DFT results

Na2MnO4 (Fd-3m)
functional: r2SCAN meta-GGA
largest atomic moment: 0.86 μB
magnetisation: 0.14 T
size of the spin polarisation at Fermi level: 100 %
lead of parallel spins over the best other order: 26 meV per magnetic atom

hexagonal AlMgTh (P$\bar{6}$2m, #189)
functional: r2SCAN meta-GGA
remark: the magnetic order is undecided
largest atomic moment: 0.05 μB
magnetisation: 0.02 T
size of the spin polarisation at Fermi level: 1 %
lead of parallel spins over the best other order: 0.5 meV per magnetic atom

tetragonal Co$_{5}$Ni$_{3}$ (P4/mmm, #123)
functional: r2SCAN meta-GGA
largest atomic moment: 2.00 μB
magnetisation: 1.55 T
size of the spin polarisation at Fermi level: 68 %
lead of parallel spins over the best other order: 142 meV per magnetic atom

rhombohedral FeIK$_{2}$O$_{6}$ (R$\bar{3}$m, #166)
functional: r2SCAN meta-GGA
largest atomic moment: 3.77 μB
magnetisation: 0.00 T
lead of parallel spins over the best other order: -74 meV per magnetic atom

monoclinic BeF$_{5}$Fe (C2/c, #15)
functional: r²SCAN+U
largest atomic moment: 4.11 μB
magnetisation: 0.00 T
lead of parallel spins over the best other order: -46 meV per magnetic atom

ordered inverse spinel Mg$_{2}$MnO$_{4}$
functional: r²SCAN+U
remark: the magnetic order is undecided
largest atomic moment: 2.62 μB
magnetisation: 0.49 T
lead of parallel spins over the best other order: 0.0 meV per magnetic atom

monoclinic Na$_{2}$NiO$_{6}$Os (P2$_{1}$/c, #14)
functional: r²SCAN+U
largest atomic moment: 1.68 μB
magnetisation: 0.00 T
lead of parallel spins over the best other order: -33 meV per magnetic atom

orthorhombic BN$_{2}$U$_{2}$ (Cmcm, #63)
functional: r2SCAN meta-GGA
largest atomic moment: 1.58 μB
magnetisation: 0.00 T
size of the spin polarisation at Fermi level: 0.0 %
lead of parallel spins over the best other order: -30 meV per magnetic atom

trigonal Mn2C (P-3m1)
functional: r2SCAN meta-GGA
largest atomic moment: 2.52 μB
magnetisation: 1.90 T
size of the spin polarisation at Fermi level: 32 %
lead of parallel spins over the best other order: 19 meV per magnetic atom

hexagonal MnO$_{3}$Y (P6$_{3}$cm, #185)
functional: r2SCAN meta-GGA
remark: the magnetic order is undecided
largest atomic moment: 3.17 μB
magnetisation: 0.25 T
lead of parallel spins over the best other order: -39.4 meV per magnetic atom
expt.: ordered moment = 2.9 μB (hexagonal, for Mn, 30 K, neutron powder diffraction); MnO3Y (hexagonal, P63cm): saturation moment per atom = 0.04 μB (in a saturating field, average per Mn over oxygen-deficient strained film on Al2O3 with coexisting ferromagnetic and antiferromagnetic regions, SQUID magnetometry)

tetragonal CaO$_{4}$ (I4/mmm, #139)
functional: r2SCAN meta-GGA
largest atomic moment: 0.34 μB
magnetisation: 0.36 T
size of the spin polarisation at Fermi level: 100 %
lead of parallel spins over the best other order: 7 meV per magnetic atom

CaFe2N3 (Cmc21)
functional: r2SCAN meta-GGA
largest atomic moment: 2.83 μB
magnetisation: 0.00 T
size of the spin polarisation at Fermi level: 0.0 %
lead of parallel spins over the best other order: -329.2 meV per magnetic atom

tetragonal CrO$_{6}$Ra$_{2}$W (I4/mmm, #139)
functional: r²SCAN+U+rVV10
largest atomic moment: 3.09 μB
magnetisation: 0.00 T

orthorhombic F$_{2}$Fe (Pbca, #61)
functional: DFT (PBE)
largest atomic moment: 3.33 μB
magnetisation: 0.00 T
lead of parallel spins over the best other order: -35 meV per magnetic atom
expt.: F2Fe (amorphous): saturation moment per atom = 1.3 μB (film, approximate; saturated at high field, below 21 K, magnetization); F2Fe (rutile, P42/mnm): ordered moment = 3.93 μB (single crystal, for Fe, high-energy nonresonant magnetic x-ray diffraction)

tetragonal BaMnSiTe$_{4}$ (I$\bar{4}$, #82)
functional: r²SCAN+rVV10
largest atomic moment: 4.38 μB
magnetisation: 0.00 T
lead of parallel spins over the best other order: -13 meV per magnetic atom

rhombohedral Co$_{3}$NiO$_{8}$Zn (R$\bar{3}$m, #166)
functional: r²SCAN+U
largest atomic moment: 1.30 μB
size of the spin polarisation at Fermi level: 100 %
lead of parallel spins over the best other order: -12 meV per magnetic atom

orthorhombic FeKMnTe$_{3}$ (Cmcm, #63)
functional: r2SCAN meta-GGA
largest atomic moment: 4.31 μB
magnetisation: 0.00 T
size of the spin polarisation at Fermi level: 0.0 %
lead of parallel spins over the best other order: -219 meV per magnetic atom

SrMn2SiAs (P4/mmm)
functional: r2SCAN meta-GGA
largest atomic moment: 3.76 μB
magnetisation: 0.00 T
size of the spin polarisation at Fermi level: 0.0 %
lead of parallel spins over the best other order: -267 meV per magnetic atom

CsOsTeO6 (Imma)
functional: r²SCAN+rVV10
largest atomic moment: 1.12 μB
magnetisation: 0.00 T
lead of parallel spins over the best other order: -157.1 meV per magnetic atom

BaCaFe4O8 (P-31m)
functional: DFT (PBE)
largest atomic moment: 3.17 μB
magnetisation: 0.00 T
lead of parallel spins over the best other order: -651 meV per magnetic atom

orthorhombic CoIn$_{2}$Ni$_{5}$ (Amm2, #38)
functional: r2SCAN meta-GGA
largest atomic moment: 1.78 μB
magnetisation: 0.00 T
size of the spin polarisation at Fermi level: 0.0 %
lead of parallel spins over the best other order: -97 meV per magnetic atom

TlCoF6 (P-1)
functional: r²SCAN+U
largest atomic moment: 3.13 μB
magnetisation: 0.00 T
lead of parallel spins over the best other order: -6 meV per magnetic atom

tetragonal AlLa$_{2}$MnO$_{6}$ (I4/mmm, #139)
functional: r2SCAN meta-GGA
largest atomic moment: 3.18 μB
magnetisation: 0.00 T
lead of parallel spins over the best other order: -3 meV per magnetic atom

MnTiI5 (P2/c)
functional: r²SCAN+U+rVV10
largest atomic moment: 4.51 μB
magnetisation: 0.00 T
lead of parallel spins over the best other order: -1 meV per magnetic atom

SrNi12 (I4/mmm)
functional: r2SCAN meta-GGA
largest atomic moment: 0.82 μB
magnetisation: 0.58 T
size of the spin polarisation at Fermi level: 76 %
lead of parallel spins over the best other order: 81 meV per magnetic atom

Cu5O2(SeO3)2Cl2 (P-1)
functional: r2SCAN meta-GGA
largest atomic moment: 0.65 μB
magnetisation: 0.00 T
lead of parallel spins over the best other order: -22 meV per magnetic atom

orthorhombic Se$_{6}$TlU$_{2}$ (Immm, #71)
functional: r2SCAN meta-GGA
remark: the magnetic order is undecided
largest atomic moment: 2.02 μB
magnetisation: 0.00 T
size of the spin polarisation at Fermi level: 0.0 %
lead of parallel spins over the best other order: 0.0 meV per magnetic atom

orthorhombic FFeO$_{2}$Sr (Imma, #74)
functional: r2SCAN meta-GGA
largest atomic moment: 3.77 μB
magnetisation: 0.00 T
lead of parallel spins over the best other order: -217 meV per magnetic atom

orthorhombic FeUB4 (Cmmm)
functional: r2SCAN meta-GGA
largest atomic moment: 1.83 μB
magnetisation: 0.00 T
size of the spin polarisation at Fermi level: 0.0 %
lead of parallel spins over the best other order: -5 meV per magnetic atom

orthorhombic BGdO$_{3}$ (Pnma, #62)
functional: DFT (PBE)
largest atomic moment: 6.82 μB
magnetisation: 0.00 T
lead of parallel spins over the best other order: -1 meV per magnetic atom
expt.: BGdO3 (C2/c): saturation moment per atom = 1.32 μB (powder, 2 K, magnetisation saturated in 9 T)

monoclinic Ni$_{2}$Y$_{3}$ (C2/m, #12)
functional: r2SCAN meta-GGA
largest atomic moment: 0.07 μB
magnetisation: 0.04 T
size of the spin polarisation at Fermi level: 19 %
lead of parallel spins over the best other order: 12 meV per magnetic atom

triclinic Br$_{2}$Cl$_{6}$Ru (P$\bar{1}$, #2)
functional: r²SCAN+rVV10
remark: the magnetic order is undecided
largest atomic moment: 1.17 μB
magnetisation: 0.00 T
lead of parallel spins over the best other order: -1 meV per magnetic atom